Q: What does PET-OMAD-S (machine-learned potential) give for cubic CdF₂ (under 12 GPa pressure)?
A: The atomic volume is 11.9 Å3/atom.
Measurements on CdF2 (Fm-3m) at ambient pressure find a volume of 13.03 Å³/atom (diffraction).

Q: What does r²SCAN give for ordered Sn₀.₃₇₅Ge₀.₆₂₅ (Pm) (+1% (001) biaxial strain)?
A: The density of electronic states g(E) within roughly 0.2 eV on either side of the Fermi level is 0.089 states/eV per atom, the strain energy is 1.772 meV atom⁻¹ and the avg. in-plane stress (+ = tension) is 1.142 GPa.

Task: estimate the PBEsol result for TaNb5C6 (P-6) (+2% biaxial strain in the (0001) plane, other dimensions held).
Answer: calculated band gap E_g 0.00 eV

Task: estimate the CHGNet 0.3.0 (machine-learned potential) result for ZrTi₂N₃ (C2/m) (-2.4% (010) biaxial strain).
Answer: strain energy 10.71 meV atom⁻¹ and avg. in-plane stress (+ = tension) -7.087 GPa

Q: What does PBE give for ordered CGe₀.₅Si₀.₅ (C2/m) (under 6 GPa pressure)?
A: The lattice constant a is 9.283 Å, the length of lattice vector b is 2.736 Å, the unit cell dimension c is 6.894 Å, the theoretical density is 4.748 g/cm³, the average nearest-neighbor distance ⟨d_NN⟩ is 1.770 Å and the distance from germanium to the closest atom in its first coordination shell is 2.068 Å.

Q: What does PET-OMat-S (machine-learned potential) give for Al3InN4 (I4/mmm)?
A: The atomic volume is 9.7 Å3/atom.

Q: What does PBEsol give for Mn2PtNi5 (Pmmm)?
A: The ΔE_f is -0.14 eV/atom.

Q: What does GFN1-xTB (tight binding) give for 14H-SiC (P3m1) (+1.5% biaxial strain in the (10-10) plane)?
A: The strain energy is 6.995 meV atom⁻¹ and the avg. in-plane stress (+ = tension) is 6.509 GPa.

Q: What does PBEsol give for a freestanding sheet of Bi₅SbSeTe₈ (uniaxial strain ε_xx = +0.75%, x ∥ shortest lattice vector)?
A: The strain energy is 0.302 meV atom⁻¹ and the in-plane uniaxial stress (+ tensile, − compressive) is 0.408 N/m.

Task: estimate the PBEsol result for MgZn₂O₃ (Cmc2₁) (uniaxial strain ∥ [010]: +0.8%).
Answer: calculated minimum direct band gap 1.219 eV
Experiment gives MgZn2O3 (alloy, P63mc) a band gap of 3.99 eV (film, optical transmission).

Q: What does r²SCAN give for EuPb₃ (P4/mmm)?
A: The atomic volume is 29.7 Å3/atom.
Experimentally, EuPb3 (Pm-3m) has a volume of 29.74 Å³/atom (diffraction).

Q: What does RPBE give for ordered Sc₀.₅Ga₀.₅N (R3̄m)?
A: The calculated band gap E_g is 0.88 eV.

Q: What does HSE06 give for In2PI (P-6m2) (at 1 GPa)?
A: The calculated minimum direct band gap is 0.890 eV.

Q: What does revPBE give for ZrWVC₃ (P3m1) (remark: doubtful: it includes the strain energy of another functional's geometry)?
A: The ΔE_f is -0.39 eV/atom.

Q: What does r²SCAN give for Ag₂Co₂TeO₆ (C2/m)?
A: The maximum local spin moment is 2.680 μB.

Q: What does PBEsol give for SnGeHf2O8 (Cmm2)?
A: The ΔE_f is -2.59 eV/atom.

Q: What does r²SCAN give for CdHgSe2 (P-4m2) (-0.5% biaxial strain in the (001) plane)?
A: The strain energy is 0.219 meV atom⁻¹ and the avg. in-plane stress (+ = tension) is -0.203 GPa.

Task: estimate the PBE result for NbMoN2 (P-3m1).
Answer: atomic volume 10.4 Å3/atom

Q: What does PBE give for a freestanding sheet of ordered Zr₀.₂₅Hf₀.₇₅S₂?
A: The ionization potential (IP) is 6.43 eV.

Task: estimate the HSE06@PBE result for rhombohedral GaLaO₃ (R3̄c) ((0001) plane strained biaxially by +2.4%, remaining dimensions unchanged).
Answer: calculated minimum direct band gap 4.309 eV
Experimentally, unstrained GaLaO3 (orthorhombic perovskite, Pnma) has a band gap of 4.4 eV.

Q: What does PBEsol give for PtSc₂SnO₆ (P6̄m2)?
A: The theoretical density is 6.627 g/cm³, the average nearest-neighbor distance ⟨d_NN⟩ is 2.060 Å, the lattice constant a is 3.538 Å, the unit cell dimension c is 11.55 Å and the average nearest-neighbor distance at the 5-coordinate Pt site is 2.030 Å.

Q: What does SCAN give for ordered Ga₀.₄Al₀.₆P (I4̄m2) (under 6 GPa pressure)?
A: The atomic volume is 19.2 Å3/atom.

Task: estimate the PBEsol result for AgAl (P6̄m2) (-2% (0001) biaxial strain).
Answer: density of electronic states g(E) within roughly 0.2 eV on either side of the Fermi level 0.238 states/eV per atom, avg. Fermi velocity v_F 9.823 10⁵ m/s and avg. in-plane stress (+ = tension) -3.285 GPa

Task: estimate the r²SCAN result for cooperite (PtS) (-2% (001) biaxial strain).
Answer: calculated minimum direct band gap 0.757 eV
Experimentally, unstrained PtS (P42/mmc) has an optical gap of 0.8 eV (300 K, direct).

Q: What does PET-OMat-S (machine-learned potential) give for ordered Sn₀.₂₅Si₀.₇₅O₂ (R3m) (under 7.5 GPa pressure)?
A: The atomic volume is 18.7 Å3/atom.

Task: estimate the PBE result for AgCu₂Al (R3̄m) (under 8 GPa pressure).
Answer: atomic volume 13.3 Å3/atom

Q: What does PBEsol give for ordered Ta₀.₇₅Nb₀.₂₅S₂ (Pmm2) (+1% (010) biaxial strain) (remark: doubtful)?
A: The density of electronic states g(E) within roughly 0.4 eV on either side of the Fermi level is 0.631 states/eV per atom.

Task: estimate the SevenNet-l3i5 (machine-learned potential) result for Cs₂DyCuCl₆ (Fm3̄m).
Answer: atomic volume 29.2 Å3/atom

Task: estimate the r2SCAN+rVV10 result for InGa₃AlN₅ (R3m).
Answer: electron effective mass 0.15 m₀

Task: estimate the PBE result for ordered K₂Se₀.₂₅S₀.₇₅ (Pm3̄m).
Answer: atomic volume 35.7 Å3/atom

Task: estimate the PBEsol result for rock-salt CsI.
Answer: atomic volume 55.6 Å3/atom
In the lab, CsI (Pm-3m) shows a volume of 47.62 Å³/atom (diffraction).

Task: estimate the PBEsol result for kotoite-type Mg₃B₂O₆ ((010) plane strained biaxially by -4.5%, remaining dimensions unchanged).
Answer: calculated band gap E_g 5.86 eV